DFT results

Ca2Cu4Si3P (space group P4mm), carbon-on-phosphorus substitution, 1 of 4 replaced by GGA-PBEsol → near-Fermi-level density of states (DOS, window half-width ≈ 0.4 eV) 0.275 states/eV per atom
Sn4Ge5Si7 (space group Cm), carbon-on-silicon substitution (site 1 of 7), 1 of 14 replaced by HSE12 → near-Fermi-level density of states (DOS, window half-width ≈ 0.4 eV) 0.025 states/eV per atom
Y2Pt3PdGe4 (space group P-4m2), neutral Ge vacancy (site 3 of 3), 30-atom cell by HSE → near-Fermi-level density of states (DOS, window half-width ≈ 0.4 eV) 0.389 states/eV per atom
Fe8Co7Ni (space group I4/mmm), neutral cobalt vacancy (site 2 of 4), 32-atom supercell by r²SCAN → near-Fermi-level density of states (DOS, window half-width ≈ 0.4 eV) 0.551 states/eV per atom, electron spin polarization in an energy window around E_F -51.61 %, net magnetic moment of the simulation cell (spin only) 73.61 μB, maximum site-projected spin moment 3.173 μB
SmBi2O4Br (space group P4/mmm), neutral hydrogen interstitial, 32-atom supercell by GGA-PBEsol → near-Fermi-level density of states (DOS, window half-width ≈ 0.4 eV) 0.727 states/eV per atom, electron spin polarization in an energy window around E_F 97.53 %, net magnetic moment of the simulation cell (spin only) 20.86 μB, maximum site-projected spin moment 5.104 μB
B2 PdAl (space group Pm-3m), platinum-on-aluminum substitution, dopant: Pt, 12.5% by HSE → near-Fermi-level density of states (DOS, window half-width ≈ 0.4 eV) 0.301 states/eV per atom
LaWN2 (space group C2/m) by LAK → near-Fermi-level density of states (DOS, window half-width ≈ 0.4 eV) 0.322 states/eV per atom
Ba2Mg4GaSn3 (space group C222), aluminum-on-magnesium substitution (site 2 of 3), 1 of 12 replaced by r²SCAN → near-Fermi-level density of states (DOS, window half-width ≈ 0.4 eV) 0.290 states/eV per atom
TiSi (space group Cmmm), neutral titanium vacancy, 32-atom supercell by r2SCAN+rVV10 → near-Fermi-level density of states (DOS, window half-width ≈ 0.4 eV) 0.574 states/eV per atom
LaAg2O4 (space group I4_1/a), neutral helium interstitial, 28-atom supercell by HSE → near-Fermi-level density of states (DOS, window half-width ≈ 0.4 eV) 0.294 states/eV per atom
Hf7TiC8 (space group P4/mmm), neutral O interstitial, 32-atom cell by r²SCAN (remark: doubtful: the average over energy may be far from the value at the Fermi level itself, and can even change the other way) → near-Fermi-level density of states (DOS, window half-width ≈ 0.4 eV) 0.115 states/eV per atom
TiV2Ir (space group F-43m), niobium-on-vanadium substitution (next to 4 Ti and 4 V), 1 of 16 replaced by r²SCAN → near-Fermi-level density of states (DOS, window half-width ≈ 0.4 eV) 0.816 states/eV per atom
NbW2Mo (space group F-43m), tantalum-on-tungsten substitution (next to 4 Mo and 4 W), 1 of 16 replaced by r²SCAN (remark: doubtful) → near-Fermi-level density of states (DOS, window half-width ≈ 0.4 eV) 0.477 states/eV per atom
Ni3In7 (space group Im-3m), magnesium-on-indium substitution (4-fold site), 1 of 28 replaced by r2SCAN+rVV10+SOC → near-Fermi-level density of states (DOS, window half-width ≈ 0.4 eV) 0.305 states/eV per atom
KTlAu2Te2 (space group P-3m1), neutral Au vacancy, 24-atom cell by r²SCAN → near-Fermi-level density of states (DOS, window half-width ≈ 0.4 eV) 0.168 states/eV per atom
Cu3AsS4 (space group P-43m) by OFR2 → near-Fermi-level density of states (DOS, window half-width ≈ 0.4 eV) 0.392 states/eV per atom
low-temperature orthorhombic La2NiO4 by r²SCAN → near-Fermi-level density of states (DOS, window half-width ≈ 0.4 eV) 0.214 states/eV per atom, electron spin polarization in an energy window around E_F -66.80 %, maximum site-projected spin moment 1.516 μB [observed: ordered moment 1.7 μB (for Ni, roughly, by neutron diffraction)]
FeSi2 (space group P4/mmm), Al substituting for Si, 1 in 36 by DFT-LDA → near-Fermi-level density of states (DOS, window half-width ≈ 0.4 eV) 0.393 states/eV per atom
Ta5Nb3C8 (space group R-3m), nitrogen-on-carbon substitution (site 1 of 4), dopant: N, 4.17% by r2SCAN+SOC → near-Fermi-level density of states (DOS, window half-width ≈ 0.4 eV) 0.321 states/eV per atom
Ca2PdZn4Si3 (space group P-4m2), Ag substituting for Zn (site 1 of 3), 1 in 12 by r²SCAN → near-Fermi-level density of states (DOS, window half-width ≈ 0.4 eV) 0.314 states/eV per atom
CePd2Al2In6 (space group C2/m) by HSE → near-Fermi-level density of states (DOS, window half-width ≈ 0.4 eV) 0.228 states/eV per atom, electron spin polarization in an energy window around E_F 0.43 %, maximum site-projected spin moment 1.014 μB
Ru6IrAg (space group P4/mmm) by GGA-PBEsol → near-Fermi-level density of states (DOS, window half-width ≈ 0.4 eV) 1.152 states/eV per atom
InGa3N3As (space group Cm), P substituting for N (next to 3 Ga and 1 In), 1 in 12 by r²SCAN → near-Fermi-level density of states (DOS, window half-width ≈ 0.4 eV) 0.063 states/eV per atom
Ti4AlC2S (space group P-6m2), neutral titanium vacancy (site 1 of 2), 32-atom supercell by OFR2 → near-Fermi-level density of states (DOS, window half-width ≈ 0.4 eV) 0.391 states/eV per atom